At the PBEsol level, Mg4Zr2Ag3AuGa4 in Pm shows an optical reflectivity at a wavelength of 589 nm of 50.70 %, a refractive index at 589 nm of 3.612, a 589 nm extinction coefficient of 2.834, a refractive index at 193 nm of 0.840 and a 193 nm extinction coefficient of 1.860.
According to HSE06, Rb2NaMnO4 in P2_1/m has a cell volume per atom of 17.7 Å³ per atom. Experiment gives Rb2NaMnO4 (P21/m) a volume of 17.55 Å³/atom (293 K, diffraction).
At the HSEsol+SOC level, the (110) face of NaTl2AlF6 in Fm-3m (11.7 Å thick layer) shows a calculated VBM–CBM gap of 4.98 eV.
According to r2SCAN, CoCrO4 in Cmcm (remark: doubtful) has an optical reflectivity at a wavelength of 589 nm of 27.41 %, a refractive index at 589 nm of 2.855, a 589 nm extinction coefficient of 0.933, a refractive index at 193 nm of 1.739 and a 193 nm extinction coefficient of 1.562.
According to r2SCAN, the (11-20) surface of Fe6Co in R-3 (15.7 Å film) (remark: doubtful: it includes the strain energy of another functional's geometry) has a surface energy γ of 2.72 J/m².
At the r2SCAN level, the (010) face of NbCo2B2 in Cmc2_1 (19.0 Å thick layer) shows a calculated VBM–CBM gap of 0.00 eV.
At the r2SCAN level, substitutional Cu on the Ge site in Pd7AlGe2 in I4/mmm (1 of 6 replaced) shows an a-axis length of 4.007 Å, a cell parameter along the c axis of 19.34 Å, a ⟨dNN⟩ (dopant site, 8-fold coordination) of 2.521 Å and a relative change in volume per atom of -0.473 %.
According to PBEsol, neutral antisite Ti on the Hf sublattice in ordered Hf0.2Zr0.2Ti0.6N in R3m (periodic cell with 40 atoms) has a DOS near EF (about ±0.4 eV) of 0.391 states/eV per atom.
According to r2SCAN, TiMo8 in C2/m has a DOS near EF (about ±0.2 eV) of 0.526 states/eV per atom.
At the PBEsol level, Ca2NiAgC in P4/mmm shows a DOS near EF (about ±0.4 eV) of 0.389 states/eV per atom.
At the PBEsol level, a neutral native P interstitial in RaIn2P2 in P6_3/mmc (periodic cell with 30 atoms) shows a total magnetic moment per cell of 1 Bohr magnetons and a largest local spin magnetic moment μ_spin of 0.194 Bohr magnetons.
According to r2SCAN+rVV10, substitutional Ba on the Lu site in LiLuC2O6 in R-3 (1 of 4 replaced) has a ΔE_sub of 4.04 eV.
According to HISS, the (001) face of SrPtIn in P2_13 (7.0 Å thick layer) (remark: doubtful: it includes the strain energy of another functional's geometry) has a surface energy γ of 0.78 J/m².
At the PBEsol level, LaCrF6 in Fm-3m shows a bulk modulus K of 84 GPa.
At the MS-B86bl level, TiPtPd2 in P4/mmm (remark: doubtful: the average over energy may be far from the value at the Fermi level itself, and can even change the other way) shows a DOS near EF (about ±0.4 eV) of 0.553 states/eV per atom.
According to LDA, neutral antisite As on the Zn sublattice in ZnAs2 in I4_122 (24-atom cell, Zn-rich growth conditions) (remark: doubtful) has a formation enthalpy of 1.66 eV.